formula; symmetry; system; functional; remark; result; measured
hafnium tungsten oxide HfWO5; I4mm, #107; -; PBE; -; ΔHf -2.6 eV/atom; -
Ga2GeSiO7; Cm, #8; -; r2SCAN+D3(BJ)-ATM; -; CBM effective mass 0.35 m_e; -
SiO2; I41/amd, #141; -; GW (G0W0 from PBEsol); -; calculated bandgap energy 9.0 eV; SiO2 (phase not stated): band gap 9.0 eV (300 K)
aluminum gallium nitride AlGaN2; P4/mmm, #123; uniaxial ε_[110] = +1%, ε⊥ = 0; HSE06@PBE; -; calculated bandgap energy 2.3 eV; -
Mn3O4; Fdd2; -0.8% uniaxial strain along [001]; PBEsol; -; "maximum first-shell Mn–neighbour separation r_max 1.990 Å; average Poisson strain 0.324 %"; -
InGaSeTe; R3m; +1.5% biaxial strain in the (0001) plane, other dimensions held; PBE+D4; without LO-TO splitting; ω_max(Γ) 252 1/cm; -
Fe5Co2Pt2Ni intermetallic; P4/mmm, #123; uniaxial [110] strain of +1%; PBEsol; -; V/N 12 A^3/atom; -
nickel cobalt oxide NiCoO2; R-3m, #166; -; PBE; doubtful; DOS near EF (about ±0.2 eV) 0.324 states/eV per atom; -
GeSi3C3Sn; P3m1; -1% uniaxial strain along [1-100]; MACE-MPA-0 (machine-learned potential); doubtful: it relaxed to a cell whose proportions differ from the given one's by over 8%; "strain-induced change in total energy 0.579 meV/atom; uniaxial tensile stress (negative in compression) -1.298 GPa"; -
WN; P-6m2; on the lattice of NbN; PBE; -; "DOS near EF (about ±0.2 eV) 0.545 states/eV per atom; Fermi velocity averaged over the Fermi surface 6.585 10⁵ m/s"; -
magnesium zinc sulfide Mg3ZnS4; Pm-3m, #221; -; SevenNet-0 (machine-learned potential); -; "longitudinal wave velocity of the polycrystalline aggregate 6.194 km s⁻¹; transverse wave speed cT in a polycrystalline solid 3.396 km s⁻¹; θD from the mean sound velocity 433.6 K"; -
HfSnSO; P3m1, #156; -; SCAN; -; ΔHf -1.6 eV/atom; -
CoTa2O6; P42/mnm; spins ferromagnetic; PBEsol0; -; calculated bandgap energy 4.4 eV; CoTa2O6 (trirutile, P42/mnm): band gap 3.22 eV (powder, UV-Vis diffuse reflectance)
tungsten molybdenum telluride WMoTe4; P21/m, #11; uniaxial [100] strain of +3%; PBE+D3(BJ); -; V/N 25 A^3/atom; -
lead titanium manganese oxide Pb2TiMnO6; P4/mmm, #123; -; PBEsol; -; "DOS near EF (about ±0.2 eV) 0.153 states/eV per atom; spin polarization near EF 93.66 %; maximum local spin moment 2.679 μ_B"; -
SrGeTeS6; P-31c, #163; -; PBE; -; energy relative to the P312 ordering 0.116 meV/atom; -
barium strontium aluminum germanide BaSrAl7Ge; P4mm, #99; -; PET-OMat-S (machine-learned potential); -; "GH 24.43 GPa; polycrystalline Young's modulus (Hill) 63.53 GPa; elastic stiffness c11 79.82 GPa; elastic stiffness c12 36.22 GPa; elastic stiffness c13 37.71 GPa; elastic stiffness c33 96.81 GPa"; -
GaS; -; sheet; r2SCAN; -; electron affinity χ 3.7 eV; -
manganese iron selenide MnFeSe2; P-3m1, #164; uniaxial [0001] strain of -2.4%; optB88-vdW; doubtful; "DOS near EF (about ±0.2 eV) 0.429 states/eV per atom; spin polarization near EF 34.08 %"; -
FeCoCdPb intermetallic; P4mm, #99; -; PBEsol; -; ΔHf 0.5 eV/atom; -
NiAg intermetallic; Pm-3m, #221; -; LDA; -; "Fermi velocity averaged over the Fermi surface 2.311 10⁵ m/s; maximum local spin moment 0.146 μ_B"; -
Ga3PAs2; P3m1, #156; -; LDA; -; θD from the mean sound velocity 369.5 K; -
ThCoGa4 intermetallic; Cmcm, #63; uniaxial [001] strain of -3%; r2SCAN+SOC; doubtful: the k-mesh, or the interpolation on it, may be too coarse; DOS near EF (about ±0.4 eV) 0.382 states/eV per atom; -
Si4GeSn3; Cm, #8; -; WC; -; DOS near EF (about ±0.2 eV) 0.038 states/eV per atom; -